Computed values

La4 Pt1 Si3 (Pmm2, No. 25)
functional: HSE06
computed band gap: 0.00 eV

Ca2 Ir3 Pd1 Si4 (P-4m2, No. 115)
functional: r²SCAN
computed band gap: 0.00 eV

B2 Ba1 Be2 O6 (Fddd, No. 70)
functional: HSE06
computed band gap: 7.37 eV

Au1 Br3 Cl2 Rb6 (C2/m, No. 12)
functional: r2SCAN+rVV10
computed band gap: 3.79 eV

Ba2 Ca1 S4 Sr1 (P2/m, No. 10)
functional: r2SCAN+rVV10
computed band gap: 2.48 eV

Ni1 O6 Pa1 Sr2 (C2/m, No. 12)
functional: HSE06
computed band gap: 1.73 eV

As1 Be2 H2 K1 (Cmcm, No. 63)
functional: HSE06
computed band gap: 3.12 eV

Cl6 Na1 Sc1 Sr1 (P-31c, No. 163)
functional: r2SCAN+rVV10
computed band gap: 4.28 eV

Al2 C1 Ge2 La2 (C2/m, No. 12)
functional: r²SCAN
computed band gap: 0.00 eV

Br4 Na1 Rh1 (C2/m, No. 12)
functional: HSE06
computed band gap: 1.97 eV

AgCuIn2Se4 (I-4)
functional: HSE06
computed band gap: 0.82 eV
measured: AgCuIn2Se4 (alloy, I-42d): band gap 1.14 eV (film, optical absorption)

Ba2 O6 Sr1 W1 (R-3, No. 148)
functional: HSE06
computed band gap: 4.46 eV

Cm4Zr3TiO14 (R-3m, No. 166)
functional: HSE06
computed band gap: 4.08 eV

In19 La5 Pd2 (P4/mmm, No. 123)
functional: r²SCAN
computed band gap: 0.00 eV

B1 CeN
functional: HSE06
computed band gap: 0.00 eV
measured: band gap 0 eV (a metal, no gap)

Fe1 Na6 S4 (P6_3mc, No. 186)
functional: HSE06
computed band gap: 2.43 eV

PtInF6 (C2/m)
functional: HSE06
computed band gap: 2.83 eV

Cd1 Mg1 S2 (R3m, No. 160)
functional: GW (G0W0 from r2SCAN)
computed band gap: 3.47 eV

Fe1 Ta1 Te2 (Cm, No. 8)
functional: r2SCAN+rVV10
computed band gap: 0.28 eV

C10H16BrCuN4S2 (C2/c, No. 15)
functional: HSE06
computed band gap: 4.22 eV

Mn5 N4 O1 (Immm, No. 71)
functional: HSE06
computed band gap: 0.00 eV

F1 S2 Sb1 Sr1 (P4/nmm, No. 129)
functional: HSE06
computed band gap: 0.47 eV

Cu1 Mo2 O8 Y1 (P1, No. 1)
functional: HSE06
computed band gap: 1.74 eV

Mo1 Na4 O5 (P-1, No. 2)
functional: r²SCAN
computed band gap: 3.28 eV

MgCu2-type PrNi2
functional: r²SCAN
remark: 4f levels left out
computed band gap: 0.00 eV

I1 Se3 Te1 W1 (P-1, No. 2)
functional: r2SCAN+rVV10
computed band gap: 0.80 eV

Ba2 Ga1 Ge1 N1 (P2_1/m, No. 11)
functional: HSE06
computed band gap: 0.38 eV

SrGeF6 (R-3m)
functional: HSE06
computed band gap: 8.35 eV

Ir1 Li6 O6 Tl1 (R-3m, No. 166)
functional: HSE06
computed band gap: 1.53 eV

NH4BC4N4 (I4_1/a, No. 88)
functional: HSE06
computed band gap: 7.74 eV

BeGeAs2 (I-42d)
functional: HSE06
computed band gap: 1.30 eV

K3TeF7 (Cm)
functional: HSE06
computed band gap: 5.76 eV